DFT results

| Formula | Space group | Case | Method | Remark | Result | lab value |
|---|---|---|---|---|---|---|
| Ni₄SiGe₃ | Pm, #6 | - | WC | - | D(E) averaged from about 0.2 eV below to about 0.2 eV above E_F 0.285 states/eV per atom | - |
| HfVSiGe | Pmm2 | +3.6% biaxial strain in the (001) plane | r2SCAN | - | D(E) averaged from about 0.2 eV below to about 0.2 eV above E_F 0.418 states/eV per atom | - |
| MoWN₂ | P-3m1, #164 | [0001] axis strained by -3.6%, remaining dimensions unchanged | LDA | - | D(E) averaged from about 0.2 eV below to about 0.2 eV above E_F 0.414 states/eV per atom; average band velocity magnitude at E_F 7.486 10⁵ m/s | - |
| GeSSe | P2₁/m, #11 | - | LDA | - | D(E) averaged from about 0.2 eV below to about 0.2 eV above E_F 0.130 states/eV per atom | - |
| VNbO₄ | Cmmm, #65 | -1% uniaxial strain parallel to [100] | PBEsol | - | D(E) averaged from about 0.2 eV below to about 0.2 eV above E_F 0.601 states/eV per atom; electron spin polarization in an energy window around E_F 84.04 %; maximum site-projected spin moment 1.500 μB; strain energy 1.830 meV/atom; applied uniaxial stress (σ > 0 for tension) -4.599 GPa | - |
| cubic double perovskite Ba₂CaOsO₆ | - | biaxially strained by +0.75% in the (111) plane | PBEsol | - | D(E) averaged from about 0.2 eV below to about 0.2 eV above E_F 0.507 states/eV per atom; electron spin polarization in an energy window around E_F 66.29 %; maximum site-projected spin moment 1.118 μB; strain energy 0.858 meV/atom; average in-plane normal stress (+ tensile, − compressive) 1.481 GPa | - |
| BaFe₂TiO₆ | P4/mmm, #123 | - | PBEsol | doubtful | D(E) averaged from about 0.2 eV below to about 0.2 eV above E_F 0.612 states/eV per atom; electron spin polarization in an energy window around E_F -71.67 %; maximum site-projected spin moment 2.397 μB | - |
| AgCu3Ni2Sn2 | Amm2 | -3% biaxial strain in the (010) plane | PBE | - | D(E) averaged from about 0.2 eV below to about 0.2 eV above E_F 0.447 states/eV per atom; strain energy 9.730 meV/atom; average in-plane normal stress (+ tensile, − compressive) -1.799 GPa | - |
| rock-salt hafnium nitride | Fm-3m, #225 | - | r2SCAN | - | D(E) averaged from about 0.2 eV below to about 0.2 eV above E_F 0.293 states/eV per atom; average band velocity magnitude at E_F 11.21 10⁵ m/s; Hill shear modulus 170.8 GPa; aggregate Young's modulus Y (VRH) 428.9 GPa; C11 630.3 GPa; C12 122.8 GPa | shear modulus = 202 GPa (cubic), Young's modulus = 420 GPa (ceramic, 298 K, 5% porosity), C11 = 679 GPa (rock salt), C12 = 119 GPa (295 K, neutron scattering) |
| nickel monosilicide | Pmmn, #59 | biaxially strained by +2.4% in the (100) plane | SCAN | - | D(E) averaged from about 0.2 eV below to about 0.2 eV above E_F 0.253 states/eV per atom; average band velocity magnitude at E_F 5.917 10⁵ m/s | - |
| AgTlSe2 | P3m1 | - | WC | doubtful: the k-mesh, or the interpolation on it, may be too coarse | D(E) averaged from about 0.2 eV below to about 0.2 eV above E_F 0.264 states/eV per atom; average band velocity magnitude at E_F 2.605 10⁵ m/s | - |
| CoPt₃Al₆ | P3m1, #156 | biaxially strained by +2.4% in the (0001) plane | LDA | - | D(E) averaged from about 0.2 eV below to about 0.2 eV above E_F 0.342 states/eV per atom | - |
| Pb3ZnTe4 | R-3m | at 6 GPa | PBEsol | doubtful | D(E) averaged from about 0.2 eV below to about 0.2 eV above E_F 0.101 states/eV per atom | - |
| WMoCu₅Ir | Amm2, #38 | - | r2SCAN | - | D(E) averaged from about 0.2 eV below to about 0.2 eV above E_F 0.586 states/eV per atom | - |
| Au₂AgIn | P-6m2, #187 | - | PBE | - | D(E) averaged from about 0.2 eV below to about 0.2 eV above E_F 0.287 states/eV per atom; average band velocity magnitude at E_F 10.39 10⁵ m/s | - |
| Sc₃W₃Bi₂ | Amm2, #38 | pressurized to 2 GPa | r2SCAN | - | D(E) averaged from about 0.2 eV below to about 0.2 eV above E_F 0.861 states/eV per atom | - |